CdZnC4N4S4 [I-4], neutral N-on-S antisite, 28-atom cell, from the pure elements
functional: DFT (PBE)
remark: doubtful: it includes the strain energy of another functional's geometry
defect formation energy: 1.85 eV

TiNiSi-type MnCoSi (100), thickness t = 11.4 Å
functional: DFT (PBE)
net moment: 1.30 μB per atom

Au$_{4}$Pb$_{2}$As$_{2}$PSb [Cm]
functional: PET-MAD-S 1.6 (machine-learned potential)
remark: doubtful: the cell and its end members may not have kept one structure
energy of mixing from Au4Pb2P3Sb and Au4Pb2As3Sb in the Cm structure: 5.495 meV/atom

wurtzite cadmium selenide, Te substitutional on Se (Te$_\text{Se}$), sublattice concentration 1/18
functional: optB88-vdW
remark: doubtful: it includes the strain energy of another functional's geometry
substitution energy: 0.56 eV

InAlN2 [P3m1], (11-20) surface, 6.6 Å film
functional: DFT (PBE)
remark: doubtful: it includes the strain energy of another functional's geometry
surface energy: 1.42 J/m²

hafnium zirconium tin selenide HfZrSnSe$_{6}$ [Cm], two-dimensional crystal, 1-layer-thick film
functional: PBE+D3(BJ)
calculated band gap: 0.42 eV

wurtzite gallium phosphide (10$\bar{1}$0) [P6$_{3}$mc], thickness t = 13.3 Å
functional: rSCAN
ionization potential: 5.54 eV
expt.: GaP (F-43m): ionisation energy = 6 eV (approximate)

InAlNSb [P3m1]
functional: DFT (PBEsol)
energy of formation: 0.01 eV per atom

strontium calcium cadmium antimonide SrCaCd$_{4}$Sb$_{4}$ [C2/m], (010) facet, thickness t = 7.0 Å
functional: DFT (r2SCAN)
ionization potential: 4.22 eV

6H-SiC [P63mc], Al substituting for Si (site 1 of 3), 1 in 24
functional: DFT (LDA)
remark: doubtful: it includes the strain energy of another functional's geometry
substitution energy: 1.77 eV

β-Si3N4 [P63/m], neutral Si vacancy, 28-atom cell, Si-rich
functional: PET-OMat-S (machine-learned potential)
defect formation energy: 11.23 eV

Ni$_{2}$GeSi (010) [P2$_{1}$/m], thickness t = 6.8 Å
functional: DFT (PBE)
mean distance to the nearest neighbour: 2.286 Å
distance between the film's outermost nuclei: 5.295 Å
shortest distance between two atoms: 2.252 Å

Zn$_{2}$PBr [R3m], two-dimensional crystal, N = 2 layers
functional: DFT (LDA)
cleavage energy: 0.20 J/m²

A-type lanthanum oxide (11$\bar{2}$0), thickness t = 3.9 Å
functional: DFT (PBEsol)
calculated smallest direct gap: 3.119 eV
expt.: La2O3 (C-form, Ia-3): optical gap = 5.6 eV (film, onset of strong absorption, UV absorption edge)

WMoS4 [R3m], Cl substituting for S (site 3 of 4), 1 in 16
functional: PBE+D3(BJ)
remark: doubtful
net spin moment of the cell: 0.109 μB
largest spin moment on one atom: 0.031 μB

GeSiO$_{4}$ [Cmmm], Ga substitutional on Ge (Ga$_\text{Ge}$), sublattice concentration 1/4
functional: DFT (PBE)
lattice constant a: 6.129 Å
lattice constant b: 6.256 Å
lattice constant c: 2.809 Å
mean distance from the doped site to its 6 nearest neighbours: 1.956 Å
change in volume per atom: 1.244 %

tantalum molybdenum nitride TaMoN [P4/nmm], W substitutional on Ta (W$_\text{Ta}$), 12.5% W substitution
functional: DFT (PBE)
density of states within about 0.4 eV of the Fermi level: 0.311 states/eV per atom

CuPt-ordered Ga2AsSb [R3m], neutral Sb interstitial, 28-atom cell
functional: DFT (PBEsol)
density of states within about 0.4 eV of the Fermi level: 0.130 states/eV per atom

tantalum titanium boride TaTiB$_{2}$ [R$\bar{3}$m], (10$\bar{1}$0) facet, thickness t = 5.6 Å
functional: DFT (PBE)
work function: 4.04 eV

CdHgSTe [R3m], As substituting for S, 1 in 7
functional: DFT (PBE)
lattice constant a: 4.439 Å
lattice constant c: 22.15 Å
mean distance from the doped site to its 4 nearest neighbours: 2.608 Å
change in volume per atom: 0.315 %

rutile-type silica (100), thickness t = 6.3 Å
functional: PET-OMat-S (machine-learned potential)
surface energy: 1.00 J/m²
expt.: SiO2 (amorphous): mean surface energy = 0.26 J/m² (296 K, total surface energy, anhydrous, heat of solution)

Ga4As3N [P-43m]
functional: PBE+D3(BJ)
remark: doubtful: it includes the strain energy of another functional's geometry
energy of mixing from GaN and GaAs in the F-43m structure: 194.7 meV/atom

hexagonal sodium bismuthide (0001) [P6$_{3}$/mmc], thickness t = 19.3 Å
functional: WC
remark: doubtful: the gap is so narrow that the bands may be crossed or inverted
calculated smallest direct gap: 0.049 eV
expt.: Na3Bi (6-layer polytype, P63/mmc): band gap = 0.07 eV (film, 4 layers, 4.5 K, scanning tunnelling spectroscopy)

WRu3O8 [P2/m], neutral O vacancy (site 2 of 4), 24-atom cell
functional: DFT (PBE)
density of states within about 0.4 eV of the Fermi level: 0.669 states/eV per atom